Simulation summary

r2SCAN meta-GGA gives Rb2TaSCl5 [I4mm] an average volume per atom of 29 Å3/atom.
r2SCAN meta-GGA gives La2SeO5 [#39] (at p = 8 GPa) a static k value of 15.
LDA (VWN) predicts that Y3Zn2In [P4/mmm] has a D(E) averaged from about 0.4 eV below to about 0.4 eV above EF of 0.791 states/eV per atom.
DD-RSH-CAM gives Al3As2Bi [#44] (lattice fixed to that of Al3As2Sb) a theoretical minimum direct energy gap of 1.177 eV.
HSEsol gives TiMnRhSi [#216] an electron effective mass m* of 0.50 mₑ.
r2SCAN meta-GGA predicts that Sr3InPO3 [#194] has a ΔHf of -1.8 eV atom⁻¹.
MS2 predicts that TiCu2Al [#99] (remark: doubtful: it includes the strain energy of another functional's geometry) has a ΔHf of -0.2 eV atom⁻¹.
PET-OMat-S (machine-learned potential) predicts that La2Mn2O3S2 [#139] (remark: without LO-TO splitting) has an ω_max(Γ) of 504 1/cm.
HSE06 hybrid DFT predicts that ordered Ga0.75Al0.25P0.75As0.25 [#38] has a theoretical minimum direct energy gap of 2.196 eV.
r2SCAN meta-GGA predicts that CaNi2AgZn2 [#164] (remark: without LO-TO splitting) has an ω_max(Γ) of 224 1/cm.
r2SCAN+rVV10 gives RaPbTeO6 [P312] (remark: doubtful) a hole effective mass mh* harmonically averaged over directions of 2.600 mₑ.
HSE06 hybrid DFT gives Rh3Si [#123] (remark: doubtful) a ΔHf of -0.6 eV atom⁻¹.
BEEF-vdW gives TiSe2Br2 [C2/m] a ΔHf of -1.0 eV atom⁻¹.
GFN1-xTB (tight binding) predicts that PbSi7C8 [#115] (remark: doubtful) has a hole effective mass mh* harmonically averaged over directions of 1.195 mₑ.
DFT-LDA gives CsLiMgO2 [#12] a ΔHf of -2.3 eV atom⁻¹.
rSCAN gives Ta2Nb2VN5 [#156] a theoretical band gap of 0.0 eV.
AM05 predicts that Rb2Ag2ThO4 [C2/m] has an electron effective mass m* of 0.59 mₑ.
HSE06 hybrid DFT gives B2S3 [Cmc21] a theoretical band gap of 3.1 eV. Measurements on B2S3 (phase not stated) find a band gap of 3.7 eV.
r2SCAN meta-GGA gives ordered Ge2.5Si1.5C [#160] a ΔHf of 0.5 eV atom⁻¹.
HSE06 hybrid DFT predicts that Y2Rh2In [#71] has an elastic Debye temperature θD of 246.4 K.
vdW-DF-cx predicts that LaBr2I [#166] (remark: without LO-TO splitting) has an ω_max(Γ) of 177 1/cm.
r2SCAN+SOC gives HfTiZnIn [P4mm] a ΔHf of -0.2 eV atom⁻¹.
r2SCAN meta-GGA gives Ruddlesden-Popper barium orthostannate (ε_biax = -1.6% in the (001) plane) (remark: without LO-TO splitting) an ω_max(Γ) of 667 1/cm.
r2SCAN meta-GGA gives ruthenium dioxide [#136] (ε_biax = -0.75% in the (001) plane) an average volume per atom of 10 Å3/atom. When unstrained RuO2 (P42/mnm) is measured, the volume is 10.46 Å³/atom (diffraction).
DFT (PBEsol) predicts that Zn4STe3 [Amm2] has a lowest zone-centre optic mode frequency (negative when imaginary) of 41.07 1/cm, an average κL at room temperature of 8.336 W/mK and a Tr(κL)/3 at room temperature with zero isotopic mass variance of 8.605 W/mK.
HSE06 hybrid DFT gives Sr4Zn [#221] a theoretical band gap of 0.0 eV.
optPBE-vdW gives WZrSi2 [P21/m] a ΔHf of -0.3 eV atom⁻¹.
r2SCAN meta-GGA gives Hg3NCl3 [#6] a lowest zone-centre optic mode frequency (negative when imaginary) of 19.63 1/cm.
DFT (PBEsol) gives BaRuTe [#187] (remark: doubtful) a ⟨vF⟩ of 2.878 10⁵ m/s.
PET-OMat-S (machine-learned potential) predicts that AgInSnTe4 [#82] has a Voigt–Reuss–Hill shear modulus of 12.14 GPa, a VRH-averaged elastic modulus E of 30.47 GPa, an elastic stiffness constant C11 of 28.74 GPa, an elastic stiffness constant C12 of 14.47 GPa, an elastic stiffness constant C13 of 16.44 GPa and an elastic stiffness constant C33 of 36.19 GPa.
r2SCAN meta-GGA predicts that Ti6N [#162] (ε_biax = +0.5% in the (0001) plane) has a unit-cell edge length a of 5.141 angstrom, a c of 4.739 angstrom, a ρ_calc of 4.612 g/cm^3, an average nearest-neighbor distance ⟨dNN⟩ of 2.077 angstrom, a shortest Ti–neighbor distance in the first coordination shell of 2.077 angstrom and a distance from Ti to its farthest first-shell neighbor of 2.077 angstrom.
HSE06 hybrid DFT predicts that CoNi5Al2 [I4/mmm] (remark: doubtful) has an average volume per atom of 11 Å3/atom.